Simulation summary

[DFT (PBEsol)] AlNbRhRu [P4mm]: elastic Debye temperature θD = 431.1 K
[DFT-LDA] Heusler Pd₂SnTi: formation enthalpy = -0.64 eV/atom
[r2SCAN meta-GGA] B2 AlRu: volume = 13.3 Å³ per atom; vs experimental value: volume = 13.39 Å³/atom (diffraction)
[DFT (PBE)] tetragonal PtS, pressure: 2.5 GPa: volume = 18.7 Å³ per atom; vs experimental value: PtS (P42/mmc) at ambient pressure: volume = 18.36 Å³/atom (diffraction)